First-principles data

Ge (germanium) (space group Ia-3, No. 206), (111) in-plane biaxial strain of -3% / GFN1-xTB (tight binding) / atomic volume 22 Å3/atom; vs experimental value: unstrained Ge (Fd-3m): volume 22.64 Å³/atom (298 K, diffraction)
Mn$_3$SeO$_6$ (space group R3, No. 146) / DFT (PBEsol) / atomic volume 11 Å3/atom
PtCo$_2$RuSi$_8$ (space group R3m, No. 160), (0001) in-plane biaxial strain of -1% / DFT (PBE) / atomic volume 14 Å3/atom
Pd2NiCd (space group Pmm2) / SevenNet-0 (machine-learned potential) / atomic volume 15 Å3/atom
NiPtSi$_2$ (space group Pmn2$_1$, No. 31), at p = 9 GPa / PET-OMat-S (machine-learned potential) / atomic volume 13 Å3/atom
MoTiGe$_2$Si$_2$ (space group F222, No. 22) / DFT (PBE) / atomic volume 15 Å3/atom
Pb$_8$SSe$_7$ (space group Amm2, No. 38), +1% [100] uniaxial strain / GFN1-xTB (tight binding) / atomic volume 26 Å3/atom
GeSi$_2$N$_4$ (space group Cc, No. 9) / DFT (PBEsol) / atomic volume 10 Å3/atom
hexagonal trisodium antimonide (space group P6$_3$/mmc, No. 194), (0001) in-plane biaxial strain of +1.5% / DFT (PBEsol) / atomic volume 30 Å3/atom; vs experimental value: unstrained Na3Sb (P63/mmc): volume 29.48 Å³/atom (diffraction)
Sn3Si4Ge7 (space group R3m), R3m order with 43% unlike pairs / AM05 / atomic volume 25 Å3/atom
cubic perovskite yttrium monoaluminate (space group Pm-3m, No. 221), at p = 2 GPa / DFT (PBEsol) / atomic volume 10 Å3/atom; vs experimental value: YAlO3 (P63/mmc) at ambient pressure: volume 12.34 Å³/atom (diffraction)
Al$_5$AgSe$_8$ (space group F-43m, No. 216) / RPBE / atomic volume 23 Å3/atom
FeHI (space group P63/mmc) / DFT (PBE) (remark: not the ground state; doubtful) / atomic volume 20 Å3/atom
VTiSiGe (space group Pmm2, No. 25), (001) in-plane biaxial strain of +3.6% / DFT (r2SCAN) (remark: doubtful: it relaxed to a cell whose proportions differ from the given one's by over 8%) / atomic volume 15 Å3/atom
Ru$_6$Ta$_5$Ti (space group P2/m, No. 10) / DFT (r2SCAN) / atomic volume 16 Å3/atom
Al$_2$Th$_3$ (space group P4/mbm, No. 127) / r2SCAN+SOC / atomic volume 28 Å3/atom
SnIn$_2$AgAu$_4$ (space group Pmm2, No. 25) / DFT (PBEsol) / atomic volume 20 Å3/atom
MgCdO$_2$ (space group R-3m, No. 166) / DFT (r2SCAN) / atomic volume 11 Å3/atom
Bi (elemental bismuth) (space group I4$_1$/amd, No. 141) / PET-OMat-S (machine-learned potential) / atomic volume 35 Å3/atom; vs experimental value: Bi (R-3m): volume 35.07 Å³/atom (78 K, diffraction)
PtSi (platinum monosilicide) (space group P6$_3$/mmc, No. 194) / DFT (PBEsol) / atomic volume 16 Å3/atom; vs experimental value: PtSi (Pnma): volume 14.95 Å³/atom (diffraction)
InAl3C3 (space group P-6m2) / DFT (PBEsol) / atomic volume 14 Å3/atom
PbCdTe$_2$ (space group P3m1, No. 156) / DFT (r2SCAN) / atomic volume 41 Å3/atom
RbTi2PCl6 (space group No. 123) / DFT (PBEsol) / atomic volume 23 Å3/atom
B1 yttrium(III) nitride, -3% [110] uniaxial strain / MACE-MPA-0 (machine-learned potential) / atomic volume 15 Å3/atom; vs experimental value: unstrained YN (Fm-3m): volume 14.65 Å³/atom (diffraction)
orthorhombic tridymite (silicon(IV) oxide) (space group C222$_1$, No. 20) / DFT (PBE) / atomic volume 16 Å3/atom; vs experimental value: volume 15.08 Å³/atom (diffraction)
SiGa (space group I-4m2, No. 119) / SevenNet-0 (machine-learned potential) / atomic volume 17 Å3/atom
CdHgSTe (space group R3m, No. 160), (10-10) in-plane biaxial strain of -0.75% / Stillinger-Weber (force field) / atomic volume 29 Å3/atom
FeCo (space group Cmmm, No. 65) / EAM (force field) / atomic volume 11 Å3/atom; vs experimental value: FeCo (Pm-3m): volume 11.66 Å³/atom (diffraction)
antiperovskite AlTi$_3$N, +2% [110] uniaxial strain / DFT (PBEsol) / atomic volume 14 Å3/atom
Al$_2$In$_4$N$_3$Sb$_3$ (space group Cm, No. 8) / PET-OMat-S (machine-learned potential) / atomic volume 23 Å3/atom
AlBiLa$_2$O$_6$ (space group P4/mmm, No. 123) / DFT (r2SCAN) / atomic volume 14 Å3/atom
Ga3P2As (space group Imm2), +1.2% uniaxial strain along [001] / DFT (r2SCAN) / atomic volume 21 Å3/atom